intermetallic RuIn3 (P42/mnm), +1% biaxial strain parallel to (110) | hybrid DFT (HSE06) | cell volume per atom 23 Å³ per atom
H8Co3P2O12 (P21/c) | hybrid DFT (HSE06) | largest single-site spin moment (m_max) 2.715 μB
La2Cu2AlInGa4 (Pmm2), -1.5% biaxial strain in the (100) plane | mBEEF | electronic DOS in a window of about ±0.2 eV centered on the Fermi energy 0.273 states/eV per atom | strain energy 3.909 meV atom⁻¹ | average of the two in-plane principal stresses (tension taken as positive) -2.515 GPa
calcium silver oxide (CaAg2O4) (I41/a) | DFT (r2SCAN) | calculated direct band gap 1.395 eV
InGa3Al2As2Sb4 (P1), +1% uniaxial strain along [010] | HSE12 | calculated direct band gap 1.171 eV
copper molybdenum oxide (CuMoO4) (C2/c) | rVV10 | cell volume per atom 12 Å³ per atom; vs observed: CuMoO4 (P-1): volume = 12.68 Å³/atom (diffraction)
Zn3Mn3Se2Te4 (P3m1) | DFT (PBEsol) | formation energy per atom -0.2 eV/atom
Bi2OS2 (P4/nmm), at 2 GPa | vdW-DF-cx | hole eff. mass (directional harmonic avg.) 0.191 m₀
intermetallic Co5Pd2 (Immm), FM state | DFT (LDA) | magnetic moment per atom 1.3 μB/atom
MnPdNi (C2/m), at 7.5 GPa | DFT (r2SCAN) | lattice parameter a 9.290 Å | b lattice parameter 2.779 Å | lattice constant c 6.307 Å | theoretical density 9.512 g/cm3 | average nearest-neighbor distance 2.501 Å | shortest center-to-vertex distance in the Mn coordination polyhedron 2.452 Å
SmTi2GaN (P4/mmm), at 3 GPa | DFT (PBEsol) | magnetic moment per atom 1.3 μB/atom
C2H4Sb4 (Cc) | r2SCAN+D3(BJ)+SOC | calculated E_g 1.1 eV